Computed values

formula; symmetry; case; theory; calculated VBM–CBM gap [eV]; experimental value
CuAu-type copper indium sulfide; -; biaxially strained by +2% in the (100) plane; TPSSh; 0.7; unstrained CuInS2 (chalcopyrite, I-42d): band gap 1.5 eV (298 K)
Nb6VAl; Cmmm; -; DFT-HSE06; 0.0; -
Cd4SnTe5; I4/mmm; -; DFT-HSE06; 0.0; -
Sn2TaSe4Te2; C2/m; -1% biaxial strain in the (001) plane; r2SCAN+D3(BJ); 0.0; -
GeAsSe; Pnna; uniaxially strained by +0.75% along [010]; RS-DDH; 2.1; -
Ca2IrNi; R3m; on the lattice of Sr2IrNi; HSEsol; 0.0; -
PbCd2SSe2; P-3m1; -; DFT-HSE06; 0.8; -
NiCu3Al4; P4/mmm; -; DFT-HSE06; 0.0; -
Be2Zn3S2Se3; R3m; -; SOGGA; 2.0; -
Sb2SnSe5; P1; -; GLLB-SC; 2.4; -
TaPdTe3S; P3m1; -; rev-vdW-DF2; 0.0; -
KLaZr2O6; Imm2; -; evGW0@r2SCAN; 5.8; -
Tl3SbS3; R3m; -; DFT-HSE06; 2.1; band gap 1.78 eV (optical spectroscopy)
ordered SrMo0.5W0.5O4; I-4; -; r2SCANh; 5.2; -
ordered Mg0.5Cd0.5O; Pmmn; -; DSH; 3.2; -
PtS2Cl6; P-1; at 8 GPa; optB88-vdW; 1.6; -